Task: estimate the DFT (LDA) result for CsRbGe2I6 (Pm).
Answer: formation energy -1.1 eV per atom

Task: estimate the DFT-PBEsol result for Mn3ZnN (Pm-3m) (remark: not the ground state; doubtful: it includes the strain energy of another functional's geometry).
Answer: formation energy -0.2 eV per atom

Q: What does DFT-PBE give for ZrMoN2 (P-3m1, trigonal)?
A: The formation energy is -0.8 eV per atom.

Q: What does MACE-MPA-0 (machine-learned potential) give for Sr2PbZrO6 (P4/mmm, tetragonal)?
A: The formation energy is -2.6 eV per atom.

Task: estimate the vdW-DF2 result for VCrN2 (P63/mmc) (remark: doubtful: it includes the strain energy of another functional's geometry).
Answer: formation energy -0.9 eV per atom

Q: What does DFT (LDA) give for Sc6VTe2 (P-62m, hexagonal)?
A: The formation energy is -0.6 eV per atom.

Task: estimate the PET-OMat-S (machine-learned potential) result for orthorhombic dinickel germanide.
Answer: formation energy -0.3 eV per atom
As measured, it has a formation enthalpy of -110.1 kJ/mol, or -0.3804 eV/atom.

Task: estimate the DFT-PBE result for ordered WSe0.5Te1.5 (P3m1, trigonal) (remark: doubtful: it includes the strain energy of another functional's geometry).
Answer: formation energy -0.1 eV per atom

Q: What does DFT-PBEsol give for NiCu3 (P4/mmm, tetragonal)?
A: The formation energy is 0.0 eV per atom.

Q: What does DFT-PBE give for 2H-silicon carbide (P6_3mc, hexagonal) (initialized in the wurtzite phase) (remark: doubtful: it includes the strain energy of another functional's geometry)?
A: The formation energy is -0.3 eV per atom.
In experiments on SiC (cubic, beta, F-43m), the formation enthalpy is -65.3 kJ/mol (298.15 K).

Task: estimate the PBE+D4 result for β-silicon nitride (P6_3/m, hexagonal) (remark: doubtful: it includes the strain energy of another functional's geometry).
Answer: formation energy -1.2 eV per atom
Measurements on Si3N4 (P63/m) find a formation enthalpy of -828 kJ/mol (powder, 298.15 K, fluorine combustion calorimetry).

Task: estimate the PW91 result for Cs2PbSiO4 (P-3m1, trigonal).
Answer: formation energy -1.2 eV per atom

Q: What does PET-OMat-S+D3(BJ) (machine-learned potential) give for AlB3N4 (Imm2, orthorhombic)?
A: The formation energy is -0.9 eV per atom.

Q: What does PET-OMAD-S+D3(BJ) (machine-learned potential) give for InBNP (P-6m2)?
A: The formation energy is 0.4 eV per atom.

Q: What does DFT-r2SCAN give for GeBi2Se2Te2 (Imm2, orthorhombic)?
A: The formation energy is -0.2 eV per atom.

Task: estimate the DFT-r2SCAN result for HfSn2O6 (P-3m1, trigonal) (remark: doubtful: it includes the strain energy of another functional's geometry).
Answer: formation energy -2.4 eV per atom

Task: estimate the PET-OMat-S (machine-learned potential) result for PdRu3 (Pm-3m).
Answer: formation energy 0.3 eV per atom

Task: estimate the DFT-PBE result for tau-Ni21B6Sb2.
Answer: formation energy -0.3 eV per atom

Q: What does DFT (LDA) give for Ca2MgMoO6 (I4/m, tetragonal) (remark: doubtful: it includes the strain energy of another functional's geometry)?
A: The formation energy is -3.0 eV per atom.

Task: estimate the PET-MAD-S 1.6+D3(BJ) (machine-learned potential) result for ordered MoS1.5Se0.5 (Pmn2_1, orthorhombic).
Answer: formation energy -1.0 eV per atom

Task: estimate the DFT-PBEsol result for ordered HgS0.2Te0.8 (I4/mmm, tetragonal) (remark: doubtful: it includes the strain energy of another functional's geometry).
Answer: formation energy 0.0 eV per atom

Task: estimate the revPBE result for Cu2PbO2 (C2/c, monoclinic).
Answer: formation energy -0.6 eV per atom

Task: estimate the DFT (LDA) result for Pb2PdO3 (Immm, orthorhombic).
Answer: formation energy -1.1 eV per atom

Q: What does rev-vdW-DF2 give for HfPtS4 (P2/m, monoclinic) (remark: doubtful: it includes the strain energy of another functional's geometry)?
A: The formation energy is -1.1 eV per atom.